r2SCAN predicts that ScMoSi (001) (Pnma) has a surface energy per unit area of 2.28 J/m².
the RPA on the volume (on r²SCAN's orbitals) predicts that YCuSi (P63/mmc) has a RPA atomic volume of 18.38 Å³ per atom. When it is measured, the volume is 18.49 Å³/atom (diffraction).
r2SCAN predicts that zinc blende mercury(II) selenide has a calculated density of 7.84 g/cm^3, an energy relative to competing phases of -151 meV atom⁻¹ and a N(E_F) of 0.01 per eV per atom. As measured, it has a density of 8.266 g/cm³ (tiemannite).
r2SCAN gives thallium pyrovanadate (Tl₄V₂O₇) (P3̄m1) a calculated density of 7.20 g/cm^3, an energy relative to competing phases of -17 meV atom⁻¹ and a cohesive energy per atom of 4.74 eV per atom. Measurements on Tl4V2O7 (phase not stated) find a density of 8.21 g/cm³ (292 K).
the RPA on the rivals' mixture (on r²SCAN's orbitals) gives BaCuSn2 (Cmcm) a RPA energy relative to competing phases of -10 meV atom⁻¹.
r²SCAN, quasi-harmonic to first order gives Y₅Mo₂O₁₂ (C2/m) a r2SCAN-calculated average linear thermal expansivity at T = 300 K of 7.0 10⁻⁶/K, a r2SCAN average linear TEC in the range 300–1000 K of 8.2 10⁻⁶/K, an average Grüneisen parameter at 300 K (r2SCAN) of 1.43 and a constant-volume thermal pressure coefficient at 300 K from the r2SCAN functional of 3.52 MPa/K.
HSE06 predicts that cobalt(II) aluminate (CoAl₂O₄) (Fd3̄m) has a modulus of elasticity (HSE06) of 263 GPa, a modulus of rigidity from HSE06 of 102 GPa, a bulk modulus calculated with the HSE06 hybrid functional of 212 GPa and a specific modulus of 59.4 GPa cm³/g. Experiment gives CoAl2O4 (Fd-3m) a Young's modulus of 285 GPa (ceramic, 298 K, extrapolated to zero porosity).
r2SCAN predicts that WTc₂Si (Fm3̄m) has a volume of 14.0 Å³ per atom.